Computed values

- CaTi2O4-type Cr2MgO4: r2SCAN0 calculated Eg^dir 5.74 eV [observed: Cr2MgO4 (Fd-3m): band gap = 3.47 eV (nanostructure, UV-vis absorbance)]
- orthorhombic ZnSiN2 (space group Pna21): HSEsol calculated Eg^dir 5.26 eV
- rock-salt LiCl (space group Fm-3m), on the r2SCAN structure: an optimally tuned hybrid calculated Eg^dir 9.88 eV [observed: band gap = 9.4 eV (NaCl structure)]
- thenardite-type Ag2O4S: optB86b-vdW calculated Eg^dir 1.40 eV
- Tl4PbTe3 (space group I4/mcm): r2SCANh calculated Eg^dir 0.75 eV [observed: band gap = 0.19 eV (tetragonal, single crystal, ellipsometry / UV-vis diffuse reflectance)]
- MnBr2 (space group P-3m1): B3LYP (remark: it relaxed far from the starting structure) calculated Eg^dir 4.74 eV [observed: MnBr2 (P-3m1): band gap = 4.4 eV (film, 1 layer, 1.7 K, scanning tunnelling spectroscopy)]
- OZn: HSE calculated Eg^dir 2.51 eV [observed: band gap = 3.37 eV (300 K)]
- BaF3Li (space group Pm-3m): B3LYP calculated Eg^dir 9.07 eV [observed: optical gap = 10.08 eV (single crystal, VUV absorption edge)]